Computed values

When ordered TiPdGe0.5Si0.5 (R3m, No. 160) is calculated with HSE06, the volume is 16.8 Å³ per atom.

In experiments on NbCuO3 (C2/m), the volume is 13.54 Å³/atom (diffraction). When NbCuO3 (C2/m, No. 12) is calculated with HSE06, the volume is 14.0 Å³ per atom.

Measurements on MoF3 (Pm-3m) find a volume of 14.81 Å³/atom (diffraction). When molybdenum trifluoride (C2/m, No. 12) is calculated with r2SCAN+rVV10, the volume is 11.5 Å³ per atom.

We ran PET-MAD-S 1.6 (machine-learned potential) on Ge3Si4 (R-3m, No. 166) and found that its volume is 21.2 Å³ per atom.

Experimentally, unstrained Bi2Te3 (R-3m) has a volume of 33.87 Å³/atom (diffraction). When rhombohedral bismuth telluride (uniaxial strain ∥ [1-100]: -1.2%) is calculated with GFN1-xTB (tight binding), the volume is 30.2 Å³ per atom.

We ran HISS on Mg2TiPb (C2/m) and found that its volume is 20.5 Å³ per atom.

When Al3Cu2Co (C2/m, No. 12) is calculated with r2SCAN, the volume is 12.3 Å³ per atom.

When ordered Cd0.6Hg0.4Se (R3m, No. 160) (biaxial ε∥ = +0.5%, (10-10) plane) is calculated with PET-OMat-S (machine-learned potential), the volume is 30.4 Å³ per atom.